Task: estimate the r2SCAN+rVV10 result for TbThPbBi (F-43m) (remark: 4f moments left out).
Answer: net magnetic moment μ 0.17 μ_B/atom

Q: What does r²SCAN give for Na3AuO (Pm-3m)?
A: The net magnetic moment μ is 0.00 μ_B/atom.

Q: What does r²SCAN give for Zn$_{2}$TiO$_{4}$ (zinc orthotitanate) (Imma, No. 74)?
A: The net magnetic moment μ is 0.00 μ_B/atom.

Task: estimate the GGA-PBEsol result for MgRh$_{2}$Si (Fm$\bar{3}$m, No. 225).
Answer: formation energy from the elements -0.78 eV per atom

Task: estimate the r²SCAN result for Ni$_{5}$PtSnTe$_{2}$ (I4mm, No. 107).
Answer: volume 16.1 Å³/atom

Task: estimate the HSE result for ZrMo$_{2}$O$_{8}$ (zirconium molybdate) (C2/m, No. 12).
Answer: calculated energy band gap 4.29 eV

Q: What does vdW-DF3-opt2 give for TlIrO4 (P2/m)?
A: The volume is 12.7 Å³/atom.

Task: estimate the r²SCAN result for F$_{4}$SrZn (I4$_{1}$/a, No. 88).
Answer: net magnetic moment μ 0.00 μ_B/atom

Task: estimate the r2SCAN, without spin-orbit coupling result for chalcopyrite copper gallium disulfide.
Answer: m$_{e}$* 0.19 m0
Experimentally, it has an electron mass of 0.13 m_e (phase-shift-difference).

Task: estimate the r2SCAN+rVV10 result for Ga2Nb3Br9 (C2/m).
Answer: ρ$_{calc}$ 4.89 g/cm³, formation energy with respect to competing phases 75 meV atom⁻¹ and crystal binding energy relative to isolated atoms 3.75 eV per atom

Q: What does r2SCAN+rVV10 give for SiSe$_{2}$ (silicon diselenide) (I$\bar{4}$2d, No. 122)?
A: The DOS effective mass of electrons m$_{de}$ is 1.42 m0, the minimum directional electron effective mass is 0.44 m0, the m*$_{e}$ along the heaviest axis is 0.73 m0, the splitting between the lowest and next conduction bands at the conduction band minimum is 0.27 eV, the density of states effective mass of holes m$_{dh}$ is 2.87 m0 and the minimum eigenvalue of the hole effective-mass tensor is 1.04 m0.

Task: estimate the HSE result for SrGa$_{2}$O$_{4}$ (strontium gallate) (P6$_{3}$22, No. 182).
Answer: net magnetic moment μ 0.00 μ_B/atom

Task: estimate the r²SCAN result for Sn$_{2}$O$_{3}$ (tin sesquioxide) (R3m, No. 160).
Answer: calculated energy band gap 1.01 eV

Q: What does r2SCAN+rVV10 with independent particles and HSE06's gap, where absorption reaches 1 per μm give for NaMgSb (P4/nmm) (remark: by direct transitions alone, 0.47 eV above the indirect gap)?
A: The photon energy at which the absorption coefficient reaches 1 μm⁻¹ is 2.06 eV.

Q: What does GGA-PBEsol give for AsIrK (P4/nmm, No. 129)?
A: The bulk resistivity at room temperature is 56.0 uOhm cm.

Q: What does r2SCAN+rVV10 give for NiSO$_{4}$ (nickel(II) sulfate) (Cmcm, No. 63)?
A: The volume is 10.4 Å³/atom.
In experiments on NiSO4 (Cmcm), the volume is 10.68 Å³/atom (diffraction).

Task: estimate the r2SCAN, of the electrons alone, at long wavelengths result for S$_{4}$SiTi (C2/m, No. 12).
Answer: optical birefringence 0.835 and optical index n 2.800

Q: What does GGA-PBEsol give for Y3ZnCl3 (Pm-3m)?
A: The volume is 24.2 Å³/atom.

Task: estimate the r²SCAN result for Li3PH(BH4) (Cm).
Answer: net magnetic moment μ 0.00 μ_B/atom

Q: What does r²SCAN give for BiO$_{2}$Y$_{2}$ (I4/mmm, No. 139)?
A: The principal plasma energy ratio ħω_p,mid/ħω_p,max is 1, the average interband ε$_{2}$ from 800 to 2500 nm is 1.4, the volume-normalized absorption cross-section of a small spherical particle in water, averaged over λ = 700–1350 nm is 2.9 μm² per μm³ and the volume-normalized absorption cross-section of a small spherical particle in water, averaged over λ = 400–700 nm is 27.1 μm² per μm³.

Q: What does phonons at Γ and the response to a field (r2SCAN) give for sulvanite-type copper niobium sulfide (temperature: 300, bands: hse06, carriers: electrons, doping: 19)?
A: The static dielectric constant used in AMSET is 6.4 and the effective PO phonon energy ħω_PO is 51 meV.

Task: estimate the r²SCAN result for IrP$_{2}$PtY$_{2}$ (P$\bar{6}$m2, No. 187) (no spin).
Answer: ρ$_{calc}$ 9.16 g/cm³ and N(E$_{F}$) 0.485 per eV per atom

Task: estimate the a calculation of effective masses (r2SCAN on HSE06's structure, without spin-orbit coupling) result for rosiaite-type lead metaantimonate.
Answer: minimum eigenvalue of the hole effective-mass tensor 0.51 m0, largest principal effective mass of holes 0.94 m0, splitting between the top two valence bands at the VBM 1.46 eV, smallest r2SCAN-calculated vertical energy difference between the electron band and the next band near the CB edge 2.68 eV and closest approach in energy of the top valence band to the next lower band around the VBM 1.28 eV

Task: estimate the DD-r2SCANH with spin-orbit coupling result for clinopyroxene CaZnGe2O6 (C2/c).
Answer: DD-r2SCANH minimum direct gap minus fundamental gap 0.16 eV